YNi3Sn2 (space group P-62m) / r2SCAN meta-GGA / E_form: -0.44 eV per atom
VMo3O6 (space group R3), transition: Curie / r²SCAN+U linear response / mean-field Curie temperature from linear-response theory: 969 K / Curie-Weiss temperature from linear response: -730 K / spin-wave bandwidth (linear response): 247 meV
KHAs2O6 (space group P1) / HSE06 hybrid DFT / volume per atom: 16.9 Å^3/atom; vs experiment: KHAs2O6 (P21/c): volume = 13.29 Å³/atom (293 K, diffraction)
rock-salt PaAs / r2SCAN meta-GGA / D_calc: 10.52 g/cm³ / energy above the convex hull of competing phases: -170 meV atom⁻¹ / cohesive energy: 5.83 eV per atom / density of states at the Fermi level: 0.82 per eV per atom
double perovskite Sr2CaMoO6 / DFT (PBE) / volume per atom: 14.1 Å^3/atom; vs experiment: volume = 13.79 Å³/atom (diffraction)
Cr2SeS2 (space group C2/c), double counting: following, kelvin: 600 / PBEsol+DMFT at 600 K / proportion of states on the magnetic ions at that gap's poorer edge: 32 %
spinel MgIn2S4, spin-unpolarized / r2SCAN meta-GGA / volume per atom: 22.5 Å^3/atom; vs experiment: MgIn2S4 (Fd-3m): volume = 21.80 Å³/atom (diffraction)
Li2RaEuH6 (space group P4/mmm) / r2SCAN meta-GGA / volume per atom: 12.1 Å^3/atom